Computed values

Crystal, Symmetry, Case, Functional, Remark, Result, observed
Hg3MgS2Se2, #35, -, rSCAN, -, electron effective mass 0.06 electron masses, -
Zn4SSe3, Cm, -, DFT-LDA, doubtful: it includes the strain energy of another functional's geometry, formation energy -0.70 eV per atom, -
CuAu-type InCuS2, -, -, r2SCAN+D3(BJ), -, formation energy -0.69 eV per atom, InCuS2 (I-42d): formation enthalpy -221.7 kJ/mol
Ba4BiAsO8, #65, +1.5% [100] uniaxial strain, MACE-MPA-0 (machine-learned potential), -, volume 17.6 Å³ per atom, -
Ca4N2HCl, #166, -, GGA-PBEsol, without LO-TO splitting, highest zone-center phonon 806 cm⁻¹, -
ScCu2YO4, P-3m1, -, PET-OMat-S (machine-learned potential), -, elastic constant C44 30.15 GPa; Poisson's ratio (Hill average) 0.319; longitudinal speed of sound in a polycrystal 6.399 km/s; transverse speed of sound in a polycrystal 3.300 km/s; elastic Debye temperature 452.7 K, -
CaSb2TiO6, #146, -, rev-vdW-DF2+U, -, volume 14.7 Å³ per atom, -
TaF4 (tantalum(IV) fluoride), #139, (001) plane strained biaxially by -2%, rVV10, without LO-TO splitting, highest zone-center phonon 587 cm⁻¹, -
MgSnO3 (magnesium metastannate), #11, (001) plane strained biaxially by -1.5%, r2SCAN+D3(BJ), -, lowest optical phonon at the zone centre (negative if imaginary) 85.97 cm⁻¹, -
D022 titanium trialuminide, #139, -, r2SCAN+D3(BJ), -, formation energy -0.44 eV per atom, formation enthalpy -34 kcal/mol
Zr2TaRu6In3, #65, -, N12, -, volume 16.4 Å³ per atom, -
K2CO3 (salt of tartar), #193, -, DD-PBE0, -, calculated band gap 8.43 eV, -
B4N2AsP, Pm, at 4.5 GPa, AM05, -, density of states within about 0.2 eV of the Fermi level 0.045 states/eV per atom, -
MnAgZnIn, #99, -2.25% [110] uniaxial strain, r²SCAN, -, lowest optical phonon at the zone centre (negative if imaginary) 72.26 cm⁻¹, -
Ag3Pt5, Amm2, -, MACE-MPA-0 (machine-learned potential), -, volume 16.3 Å³ per atom, -
In6AsSb5, P3m1, -, r²SCAN, -, volume 34.1 Å³ per atom, -